{"formula": "Ta2BaO6", "sg": "Pbam, #55", "case": "start: r²SCAN", "xc": "GW (G0W0 from r²SCAN)", "calculated E_g [eV]": 4.88, "lab value": "Ta2BaO6 (orthorhombic): band gap 4.1 eV"}
{"formula": "GeMoO4", "sg": "I41md, #109", "xc": "r2SCAN", "density [g/cm3]": 6.19, "formation energy with respect to competing phases [meV per atom]": 83, "cohesive energy E_c [eV atom⁻¹]": 5.36}
{"formula": "SrY2Te4", "sg": "P2/m", "xc": "HSE06", "calculated smallest direct gap [eV]": 1.33}
{"formula": "AlNb3C2", "sg": "P63/mmc, #194", "xc": "r2SCAN", "E_f [eV atom⁻¹]": -0.64}
{"formula": "IrLa2Ge3", "sg": "P6/mmm, #191", "xc": "r2SCAN", "bulk elastic modulus [GPa]": 91}
{"formula": "AlNi6Mn", "sg": "P4/mmm, #123", "xc": "r2SCAN", "largest site-resolved magnetic moment [Bohr magnetons]": 3.53, "saturation magnetic polarisation J_s [T]": 0.85, "absolute spin polarisation at the Fermi level [%]": 22.2, "energy advantage of parallel spin alignment over the best alternative arrangement [meV per magnetic atom]": 26, "lab value": "Mn0.5Al0.5Ni3 (alloy, Pm-3m): saturation moment per atom 0.465 μB (Spontaneous magnetisation extrapolated to 0 K)"}
{"formula": "Zr2Co2In", "sg": "P4/mbm", "case": "(001) surface", "xc": "r2SCAN", "E_surf [J m⁻²]": 1.79}
{"formula": "Ti2ScN3", "sg": "P-3m1, #164", "xc": "r²SCAN, quasi-harmonic to first order", "average linear CTE at 300 K (r2SCAN) [ppm/°C]": 7.2, "mean linear CTE (300–1000 K, r2SCAN) [ppm/°C]": 8.8, "average Grüneisen parameter at 300 K (r2SCAN)": 1.82, "r2SCAN thermal pressure coefficient at 300 K [MPa/K]": 5.57}
{"formula": "C4S2F12", "sg": "P21/c, #14", "case": "(100)-oriented surface", "xc": "r²SCAN+D4", "ionization potential (IP) [eV]": 8.25}
{"formula": "MoO5P", "sg": "Cc, #9", "xc": "r²SCAN+U", "density [g/cm3]": 3.96, "formation energy with respect to competing phases [meV per atom]": 6, "lab value": "MoO5P (P4/n): density 4.19 g/cm³ (single crystal, X-ray density, X-ray diffraction)"}
{"formula": "NaSbTe2", "sg": "R-3m, #166", "xc": "r2SCAN", "density [g/cm3]": 5.24, "formation energy with respect to competing phases [meV per atom]": -27, "cohesive energy E_c [eV atom⁻¹]": 2.58, "lab value": "NaSbTe2 (cubic, Fm-3m): density 5.24 g/cm³ (calculated from lattice parameters; quenched, metastable)"}
{"formula": "InSbO4·H2O", "sg": "P-1, #2", "xc": "r2SCAN", "net spin moment [μ_B/atom]": 0.00}
{"formula": "Ti2B3", "sg": "Cmcm, #63", "xc": "r2SCAN", "V/N [Å³ per atom]": 9.3}
{"formula": "Nb3Ir", "sg": "Pm-3n", "case": "(310) surface", "xc": "r2SCAN", "E_surf [J m⁻²]": 2.84}
{"formula": "rhombohedral Sb2Se3", "xc": "r²SCAN+rVV10", "bulk elastic modulus [GPa]": 36, "lab value": "Sb2Se3 (Pnma): bulk modulus 32.7 GPa (powder, pressure-volume equation of state)"}
{"formula": "In3PdSr", "sg": "I4mm, #107", "case": "(100)-oriented surface", "xc": "r2SCAN", "workfunction [eV]": 3.81}
{"formula": "mullite-type Fe4Bi2O9", "xc": "HSE06", "net spin moment [μ_B/atom]": 0.00}
{"formula": "AlFe8", "sg": "I4/mmm, #139", "case": "(001)-oriented surface", "xc": "r2SCAN", "workfunction [eV]": 3.82}
{"formula": "MgBe2Te3", "sg": "Cc", "xc": "HSE06", "calculated smallest direct gap [eV]": 3.10, "bandgap calculated with spin–orbit coupling (SOC) [eV]": 2.47}
{"formula": "Mg3N2", "sg": "Ia-3", "xc": "r2SCAN", "net spin moment [μ_B/atom]": 0.00}
{"formula": "Bi2AlTi4", "sg": "I4/mcm, #140", "xc": "r2SCAN", "shear modulus G [GPa]": 51, "Young's modulus E [GPa]": 128}
{"formula": "LiCaBi", "sg": "F-43m", "xc": "r2SCAN", "net spin moment [μ_B/atom]": 0.00}
{"formula": "Mn3Mg2O8", "sg": "P63mc, #186", "xc": "r²SCAN+U", "shear modulus G [GPa]": 74, "Young's modulus E [GPa]": 192}
{"formula": "RhCo2S4", "sg": "Imma, #74", "xc": "r2SCAN", "bulk elastic modulus [GPa]": 106}